magnesium beryllium nitride (MgBeN) (R-3m)
functional: r2SCAN+rVV10
magnetic moment: 0.00 μB/atom

barium tin sulfide (Ba3SnS4) (R3m)
functional: DD-RSH-CAM with spin-orbit coupling
computed DD-RSH-CAM Eg(min. direct) − Eg(fundamental): 0.02 eV

ytterbium actinium sulfide (YbAc2S4) (I-42d)
functional: DFT (r2SCAN)
formation energy: -2.47 eV/atom

kyawthuite (BiSbO4) (C2/c)
functional: hybrid DFT (HSE06)
computed energy gap: 4.11 eV

rubidium yttrium beryllium fluoride (RbYBeF6) (P21/m)
functional: DFT (r2SCAN)
formation energy: -3.90 eV/atom

intermetallic PrCd2 (P6/mmm)
functional: DFT (r2SCAN)
cell volume per atom: 25.9 Å³/atom
experiment: PrCd2 (P-3m1): volume = 25.29 Å³/atom (diffraction)

kesterite Cu2ZnGeSe4
functional: hybrid DFT (HSE06)
computed lowest direct bandgap: 1.05 eV
experiment: band gap = 1.38 eV (powder, diffuse reflectance)

potassium gold fluoride (KAuF2) (I4/mcm)
functional: r2SCAN+rVV10
cell volume per atom: 17.4 Å³/atom

marcasite-type FeP2 (Pnnm)
functional: DFT (r2SCAN)
ε∞: 18.36
minimum optical vibrational frequency: 223 cm⁻¹
frequency of the highest optical mode at the Γ point (LO–TO splitting included): 498 cm⁻¹
maximum principal refractive index n_max: 4.46
average Born effective charge of Fe: -5.75 e

SiCl2 (P21/m)
functional: r2SCAN+rVV10
D_calc: 1.94 g/cm3
energy of cohesion: 3.65 eV/atom

cesium strontium lead fluoride (Cs2SrPbF6) (Pc)
functional: DFT (r2SCAN)
ΔE vs. competing phases: 11 meV atom⁻¹

intermetallic Ti3Fe4Zn (Im-3m)
functional: DFT (r2SCAN)
rms Fermi velocity: 4.14 10⁵ m/s
ω_p²(majority spin) − ω_p²(minority spin): 13.3 eV²